Calculated properties

- zinc-blende Si₀.₅Ge₀.₅, +3.6% uniaxial strain parallel to [001]: GFN1-xTB (tight binding) (remark: without LO-TO splitting) highest optical phonon frequency at Γ 324 cm^-1; vs experiment: Si0.5Ge0.5 (diamond-type random alloy, Fd-3m): highest zone-centre phonon = 490 cm⁻¹ (film, 300 K, Raman scattering)
- ordered Hf₁.₅Ti₀.₅BiP (space group #156): DFT (PBEsol) (remark: without LO-TO splitting) highest optical phonon frequency at Γ 396 cm^-1
- tin(II) selenide (space group #42), at a pressure of 3 GPa: DFT-LDA (remark: without LO-TO splitting) highest optical phonon frequency at Γ 162 cm^-1
- SrTlB2O6 (space group R-3): HSE06 hybrid DFT (remark: without LO-TO splitting) highest optical phonon frequency at Γ 1260 cm^-1
- TaW₂B₆ (space group #166), uniaxial ε_[11-20] = -1.5%, ε⊥ = 0: PET-OMAD-S (machine-learned potential) (remark: without LO-TO splitting) highest optical phonon frequency at Γ 911 cm^-1
- ZrRu₂Sn (space group #225), ε_biax = +0.5% in the (001) plane: rev-vdW-DF2 (remark: without LO-TO splitting) highest optical phonon frequency at Γ 203 cm^-1
- ordered In₀.₆Al₀.₄Sb₀.₆As₀.₄ (space group #160): r2SCAN meta-GGA (remark: without LO-TO splitting) highest optical phonon frequency at Γ 347 cm^-1
- Sc3AlGeO8 (space group Cm): r2SCAN meta-GGA (remark: without LO-TO splitting) highest optical phonon frequency at Γ 750 cm^-1
- ε-Ag3Sn (space group Pmmn), -0.75% uniaxial strain along [010]: HSE06 hybrid DFT (remark: without LO-TO splitting) highest optical phonon frequency at Γ 156 cm^-1
- ordered Ni₃Te₁.₅Se₀.₅ (space group #146): MACE-MPA-0 (machine-learned potential) (remark: without LO-TO splitting) highest optical phonon frequency at Γ 229 cm^-1
- RhPt₂Pd (space group #123): HSE06 hybrid DFT (remark: without LO-TO splitting) highest optical phonon frequency at Γ 224 cm^-1
- ordered AlP₀.₆Sb₀.₄ (space group #160), keeping the Ga₅P₃Sb₂ lattice: PET-MAD-S 1.6 (machine-learned potential) (remark: without LO-TO splitting) highest optical phonon frequency at Γ 456 cm^-1
- V2WIn (space group P4/mmm), on the lattice of Ti2WIn: r2SCAN meta-GGA (remark: doubtful; without LO-TO splitting) highest optical phonon frequency at Γ 248 cm^-1
- BaPtSn (space group P-6m2): HSE06 hybrid DFT (remark: without LO-TO splitting) highest optical phonon frequency at Γ 166 cm^-1
- Pt₂AgGa (space group #123): r2SCAN meta-GGA (remark: without LO-TO splitting) highest optical phonon frequency at Γ 227 cm^-1
- ordered Cd₀.₂₅Hg₀.₂₅Zn₀.₅S (space group #111): SOGGA (remark: without LO-TO splitting) highest optical phonon frequency at Γ 306 cm^-1